Computed values

LDA (VWN) predicts that CdI2-type iron(II) chloride has a magnetization M of 0.0 μB per atom. In experiments on FeCl2 (R-3m), the saturation moment per atom is 1.467 μB (single crystal, in a saturating field, 4.2 K, saturation magnetisation above the metamagnetic transition).
PBE+D3(BJ) gives MoTaSe4 in P-3m1 (+1.5% biaxial strain in the (0001) plane, other dimensions held) an avg. NN distance r_NN of 2.573 Å, a shortest Se–neighbor distance in the first coordination shell of 2.554 Å and a largest Se–ligand distance in the first coordination shell of 2.593 Å.
PET-MAD-S 1.6 (machine-learned potential) predicts that Mo3WN4 in C2/m has a bulk modulus K of 306 GPa.
GFN1-xTB (tight binding) gives 4H-silicon carbide (-0.8% uniaxial strain along [0001]) a ΔE vs. the undeformed cell of 0.981 meV/atom and a tension-positive uniaxial stress of -3.458 GPa.
DFT (PBEsol) predicts that a 2D sheet of WSeTe (+1.5% biaxial strain in its plane) has a ΔE vs. the undeformed cell of 5.804 meV/atom and a mean in-plane 2D stress (positive = tensile) of 1.850 N/m.
vdW-DF-cx predicts that V3Se4 in C2/m (spins alternating (010) planes) has a magnetization M of 0.0 μB per atom.
DFT (r2SCAN) gives Ru2TaTi in P4/mmm an atomic volume of 15 Å³/atom.
DFT (PBEsol) gives alpha-lithium nitride (-3% biaxial strain in the (10-10) plane) a static ε_r of 11. Experimentally, unstrained Li3N (P6/mmm) has a static permittivity of 6 (along c, infrared reflectivity).
DFT (r2SCAN) predicts that MnFe2CoNi12 in R-3m has a formation energy of -0.1 eV/atom.
DFT (PBEsol) predicts that CuO2 in Fd-3m has a magnetization M of 0.0 μB per atom.
DFT-LDA predicts that SnSi3O8 in C2 (at 6 GPa) has an atomic volume of 11 Å³/atom.
DFT (PBE) gives TiZr2HfO8 in Pm (+3.6% uniaxial strain along [100]) a m_h* (harmonic average over directions) of 2.811 m₀, a ΔE vs. the undeformed cell of 4.873 meV/atom and a tension-positive uniaxial stress of 2.249 GPa.
DFT (r2SCAN) gives δ′-niobium mononitride in P63/mmc a density of 8.331 g/cm³, an avg. NN distance r_NN of 2.211 Å, a lattice parameter a of 2.969 Å, a c of 5.584 Å and a closest interatomic contact involving niobium of 2.211 Å. Measurements on NbN (P63/mmc) find a = 2.965, c = 5.535 Å (δ', hexagonal). Measurements on NbN (δ, cubic, Fm-3m) find a density of 8.3 g/cm³.
DFT (PBEsol) predicts that SnSi5 in Imm2 (at 0.5 GPa) has a largest Sn–ligand distance in the first coordination shell of 2.585 Å and a relative volume change of -0.599 %.
DFT (PBEsol) predicts that GaSc4N5 in R-3m (on the lattice of Sc4InN5) (remark: without LO-TO splitting) has a highest Γ-point phonon frequency of 619 1/cm.
mBJ predicts that GaBNP in P-6m2 has a m_h* (harmonic average over directions) of 0.357 m₀.
DFT (r2SCAN) gives Bi3Hg in I4/mmm an average Fermi velocity of 10.78 10⁵ m/s.
MACE-MPA-0 (machine-learned potential) gives chalcopyrite cadmium germanium arsenide (+1.5% biaxial strain in the (001) plane, other dimensions held) a ΔE vs. the undeformed cell of 4.552 meV/atom and a mean in-plane normal stress in the tension-positive convention of 1.773 GPa.
MACE-MPA-0 (machine-learned potential) predicts that ZrCu in Cm (+1.6% uniaxial strain along [100]) has a ΔE vs. the undeformed cell of 0.660 meV/atom and a tension-positive uniaxial stress of 0.735 GPa.
HSE06@PBE predicts that Ga3PAs2 in Pmm2 (+3% biaxial strain in the (100) plane) has a calculated lowest direct bandgap of 1.090 eV.
PBE+D4 gives Al3P2As in Imm2 a bulk modulus K of 83 GPa.
DFT (PBEsol) predicts that K4PBr in R-3m has a bulk modulus K of 11 GPa.
PBE+D3(BJ) gives MoW2NbS8 in P3m1 (+0.8% biaxial strain in the (0001) plane) a calculated band gap of 0.0 eV.
rev-vdW-DF2 gives GaAsP2S6 in P21 a m_h* (harmonic average over directions) of 0.672 m₀.
DFT (PBE) predicts that Fe2Li2PAs in P4mm (spins alternating (110) planes) has an electronic density of states near the Fermi level (within about 0.4 eV) of 0.474 states/eV per atom, a highest spin magnetic moment among all atomic sites of 0.918 μB and an energy difference E − E(FM start) of -16.66 meV per Fe atom.
DFT (PBEsol) gives ZnCd2SeTe2 in Imm2 (+1% biaxial strain in the (100) plane) a m_h* (harmonic average over directions) of 0.117 m₀, a ΔE vs. the undeformed cell of 1.327 meV/atom and a mean in-plane normal stress in the tension-positive convention of 0.779 GPa.
MACE-MPA-0 (machine-learned potential) gives CdZnS2 in P3m1 an atomic volume of 23 Å³/atom.
revPBE predicts that Ti3HfSi4 in Pm (+1% uniaxial strain along [010]) has an atomic volume of 16 Å³/atom.
MACE-MPA-0 (machine-learned potential) predicts that yttrium niobate in P21 has an atomic volume of 13 Å³/atom. In experiments on YNbO4 (C2/c), the volume is 12.36 Å³/atom (diffraction).
DFT-LDA gives BaMg2Bi2 in P-3m1 (-1.2% uniaxial strain along [0001]) a mean transverse normal strain of 0.307 %.
PET-OMAD-S+D3(BJ) (machine-learned potential) gives In4SeS3 in P1 an atomic volume of 22 Å³/atom.
DFT (PBE) gives BiRuFe2O6 in R3 an electronic density of states near the Fermi level (within about 0.2 eV) of 0.538 states/eV per atom, a spin polarisation in the vicinity of the Fermi level of -91.45 % and a highest spin magnetic moment among all atomic sites of 3.456 μB.